{"compound": "CaLiBO3", "space_group": "P-6", "method": "HSE06", "calculated band gap [eV]": 6.11}
{"compound": "Sr4FeBeC4N4", "space_group": "C2/m", "method": "r2SCAN", "volume [Å³/atom]": 16.8}
{"compound": "MnCs2Br2Cl4", "space_group": "I4/mmm", "method": "r2SCAN+U", "net moment [μB/atom]": 0.00}
{"compound": "Ga2MgTe4", "space_group": "I-4", "method": "HSE06", "calculated band gap [eV]": 2.25}
{"compound": "V5Na3O12", "space_group": "C2/c", "method": "r2SCAN", "calculated least direct gap [eV]": 0.30}
{"compound": "WTaCr2O8", "space_group": "P2", "method": "HSE06", "calculated least direct gap [eV]": 0.64}
{"compound": "SnAsTe3", "space_group": "R3m", "method": "r2SCAN+rVV10", "volume [Å³/atom]": 29.9}
{"compound": "NiFeS", "space_group": "Cmcm", "method": "r2SCAN+rVV10", "density [g/cm³]": 5.39, "cohesive energy [eV/atom]": 4.60, "states at Fermi level [per eV per atom]": 0.419}
{"compound": "ZrCa2Te4", "space_group": "Cmmm", "method": "r2SCAN", "net moment [μB/atom]": 0.00}
{"compound": "K3BF6", "space_group": "Fm-3m", "method": "r2SCAN+rVV10", "net moment [μB/atom]": 0.00}
{"compound": "TlAlMo2O8", "space_group": "P-3m1", "method": "r2SCAN", "density [g/cm³]": 4.63, "energy above competing phases [meV/atom]": -13, "cohesive energy [eV/atom]": 5.56}
{"compound": "delafossite FeCuO2", "method": "PBE", "largest atomic moment [μB]": 3.59, "magnetisation [T]": 0.00, "lead of parallel spins over the best other order [meV per magnetic atom]": -119, "experiment": "ordered moment 4.4 μB (delafosite, for Fe), saturation moment per atom 1.25 μB (delafossite, rhombohedral, powder, in a saturating field, 8 K, pulsed-field magnetization)"}